DFT results

Formula, Space group, System, Theory, Remark, Result, experiment
Ge2Si2C, Imm2, -, SevenNet-l3i5 (machine-learned potential), doubtful: it relaxed to a cell whose proportions differ from the given one's by over 8%, shear modulus (Hill average) 38.18 GPa; Young's modulus (Hill average) 101.7 GPa; Poisson's ratio (Hill average) 0.332; Vickers hardness (empirical estimate) 5.766 GPa; longitudinal speed of sound in a polycrystal 6.098 km/s; transverse speed of sound in a polycrystal 3.060 km/s, -
Ti3Pd4, R-3, "neutral Pd vacancy (8-fold site), 28-atom cell, Ti-rich", DFT (r2SCAN), -, defect formation energy 0.5 eV, -
rhombohedral Pd4Yb3, R-3, -, HSE12, -, density of states within about 0.4 eV of the Fermi level 0.299 states/eV per atom, -
orthorhombic Ag2BaSiSe2Te2, Fmm2, -, DFT (r2SCAN), -, hole mass (harmonic mean over directions) 0.414 m_e, -
cubic V2HfO7, Pa-3, "Sc dopant on a Hf site, site fraction 1/4", DFT (r2SCAN), -, lattice constant a 8.882 Å; mean distance from the doped site to its 6 nearest neighbours 2.085 Å; change in volume per atom 0.305 %, -
cubic InMgCl3, Pm-3m, "neutral Mg-on-In antisite defect, 40-site supercell", hybrid DFT (HSE06), doubtful: the cell's symmetry or starting geometry may have kept it from a lower structure, computed widest gap near the Fermi level 1.914 eV; computed gap between filled and empty levels 1.651 eV; net spin moment of the cell 1 μB; largest spin moment on one atom 0.234 μB, -
SnRu2Mg2, -, "(100) slab, thickness ≈ 10 Å, indices referred to the ordered cell, Cd substituted for the outermost Mg", DFT-PBEsol, -, mean distance to the nearest neighbour 2.570 Å; height between the outermost atoms 8.590 Å; distance from a replaced site to the nearest atom of the rest of the film 2.726 Å, -
RuPdZnGa, F-43m, "(110) surface, 4.2 Å film", PET-MAD-S 1.6 (machine-learned potential), -, surface energy 1.7 J/m2, -
monoclinic BiBa2SbO6, C2/m, "Hf dopant on a Bi site, site fraction 1/4", r2SCAN+rVV10, -, substitution energy -5.7 eV, -
hexagonal ZnSrSi, P63/mmc, -, hybrid DFT (HSE06), "doubtful: the average over energy may be far from the value at the Fermi level itself, and can even change the other way", density of states within about 0.4 eV of the Fermi level 0.159 states/eV per atom, -
K2NiF4-type CrSr2O4, -, -, DFT (r2SCAN), -, lattice constant a 3.773 Å; lattice constant c 12.64 Å; density 5.374 g/cm³; mean distance to the nearest neighbour 2.087 Å; mean distance from Cr to its 6 nearest neighbours 1.918 Å, "a = 3.819, c = 12.505 Å (powder XRD)"
Pd2YSb, -, "(11-20) slab, thickness: approx. 11 Å, indexing: ordered cell", hybrid DFT (HSE06), doubtful: this k-mesh is coarse for a metal, work function 4.0 eV, -
rhombohedral Hf2InCuO6, R3, -, r2SCAN+D3(BJ), -, lattice constant a 5.410 Å; lattice constant c 14.61 Å, -
trigonal AlIn2AsSb2, P3m1, "neutral Al-on-Sb antisite defect (site 2 of 4), 36-atom cell, chemical potentials of the pure elements", SCAN+rVV10, doubtful: it includes the strain energy of another functional's geometry, defect formation energy 1.5 eV, -
tetragonal Rh4Sc4Y5(110), I4/m, 8.3 Å thick layer, DFT (r2SCAN), -, computed band gap 0.0 eV, -
trigonal Pt2Si, P31m, "Co dopant on a Pt site (4-fold site), site fraction 1/18", DFT-PBEsol, -, substitution energy 0.4 eV, -
monoclinic Ga2Al2Pd2Sc3, Pm, -, DFT (r2SCAN), doubtful, lattice constant a 6.712 Å, -
rhombohedral In2KCsF6, R3, -, N12, -, volume 20 Å³/atom, -
PbNbF6, Fm-3m, "Bi substituting for Nb, 1 in 4", DFT (r2SCAN), -, lattice constant a 8.864 Å; mean distance from the doped site to its 6 nearest neighbours 2.266 Å, -
Ag2LaLiP2, -, "(10-10) slab, thickness ≈ 15 Å, indices referred to the ordered cell, In substituted for the outermost Ag", DFT-PBEsol, -, density of states within about 0.2 eV of the Fermi level 0.224 states/eV per atom, -
Sc5PSe4, I4/m, -, DFT (r2SCAN), -, lattice constant a 8.624 Å; lattice constant c 5.419 Å; density 4.710 g/cm³; mean distance to the nearest neighbour 2.617 Å; shortest distance between two atoms 2.517 Å, -
InSc2S, -, "(11-20) slab, thickness: approx. 9 Å, indexing: ordered cell", DFT (LDA), -, density of states within about 0.2 eV of the Fermi level 0.784 states/eV per atom, -
TaMoSi, Ima2, -, hybrid DFT (HSE06), -, computed band gap 0.0 eV, -
Sc4RuAg, P4/mmm, "Os substituting for Ru, 1 in 4", r2SCAN+SOC, -, substitution energy 0.2 eV, -